compound; space group; case; experiment; method; remark; result
SrTi2GeO6; No. 123; at 6 GPa; -; B3LYP; -; theoretical minimum direct band gap 3.974 eV
Cd2HgSTe2; No. 44; -; -; PET-OMAD-S (machine-learned potential); -; volume per atom 31.0 A^3/atom
PbC3; No. 115; -; -; TPSS; -; volume per atom 12.1 A^3/atom
Cd2PI; No. 156; -; -; DFT (LDA); without LO-TO splitting; highest phonon wavenumber at q = 0 (without LO–TO splitting) 304 cm-1
SrCaTa2O6; I-42m; on the lattice of SrCaRu2O6; -; DFT-PBEsol; -; DOS near E_F (about ±0.2 eV) 0.266 states/eV per atom
LiAlO2; Cmmm; -; -; HSE06@PBE; -; theoretical minimum direct band gap 5.742 eV
Ta2VTiSi4; No. 25; -; -; PET-OMAD-S (machine-learned potential); -; "Voigt–Reuss–Hill shear modulus 60.27 GPa; Hill Young's modulus E_H 162.0 GPa; Poisson's ratio (Voigt–Reuss–Hill average) 0.344; polycrystalline longitudinal elastic wave velocity v_l 5.581 km s⁻¹; v_t (polycrystal) 2.723 km s⁻¹; elastic Debye temperature θ_D 372.3 K"
rock salt indium(III) nitride; -; -; bulk modulus = 170 GPa; WC; -; bulk modulus B 180 GPa
HfTaNb2C4; No. 12; -2% biaxial strain in the (001) plane; -; MACE-MPA-0 (machine-learned potential); -; volume per atom 11.3 A^3/atom
ordered Hf0.5Ti0.5SSe; -; sheet, +0.5% uniaxial strain along a shortest lattice vector; -; PET-OMAD-S (machine-learned potential); -; "E(ε) − E(0) 0.195 meV per atom; σ_2D (uniaxial, tensile positive) 0.331 N/m"
Cd3Zn5S5Se3; Cm; -; -; Stillinger-Weber (force field); -; volume per atom 22.7 A^3/atom
cubic perovskite cesium cadmium fluoride; -; -; -; GLLB-SC; -; theoretical minimum direct band gap 7.232 eV
ordered ScIn0.5Al0.5O3; No. 146; -1% biaxial strain in the (0001) plane; -; DFT-r2SCAN; -; electron band mass 0.54 m₀
strontium titanium oxide; No. 194; -; SrTiO3 (cubic perovskite, Pm-3m): smallest direct gap = 3.75 eV; DFT (LDA); -; theoretical minimum direct band gap 1.720 eV
Ca2Hf2SiCl5; Immm; -; -; SCAN; doubtful: it includes the strain energy of another functional's geometry; E_form -1.72 eV/atom
ZrGe3O8; C222; -; -; DFT-r2SCAN; doubtful: it includes the strain energy of another functional's geometry; E_form -2.15 eV/atom
CaLaAuSi3; No. 38; on the lattice of BaLaAuSi3; -; rSCAN; -; theoretical VBM–CBM gap 0.00 eV
LaScGe; I4/mmm; -; -; PET-OMAD-S (machine-learned potential); -; E_form -0.71 eV/atom
ZrSSe; -; sheet, +1.6% biaxial strain in its plane; -; HSE06@PBE; doubtful; EA 4.57 eV
Al2TeSe; R3m; -; -; r²SCAN+D3(BJ); doubtful: it includes the strain energy of another functional's geometry; E_form -0.59 eV/atom
Ge2N2O; No. 36; +1% biaxial strain in the (001) plane; -; DFT-PBE; -; electron band mass 0.31 m₀
ordered In0.625Al0.375P0.875As0.125; No. 8; -; -; DFT-PBEsol; -; "a 8.119 Å; b 8.132 Å; length of lattice vector c 12.18 Å; mass density 4.146 g/cm³; mean nearest-neighbor separation 2.453 Å; angle β between the conventional lattice vectors a and c 109.4 deg"
tetragonal pentatantalum trisilicide; -; +2.4% biaxial strain in the (001) plane, other dimensions held; -; DFT-PBEsol; -; "mean nearest-neighbor separation 2.595 Å; minimum first-shell distance around Si 2.456 Å; maximum distance from Si to its first-shell neighbors 2.956 Å"
Ag6SiSb; No. 25; -; -; PET-OMAD-S (machine-learned potential); -; bulk modulus B 97 GPa